DFT results

compound, space group, method, result, experiment
MgMoN2, P63/mmc, r²SCAN, V/N 10 Å³/atom, "volume = 9.68 Å³/atom (298 K, diffraction)"
RbAlBr6, P1, r²SCAN, computed electronic band gap 2.5 eV, -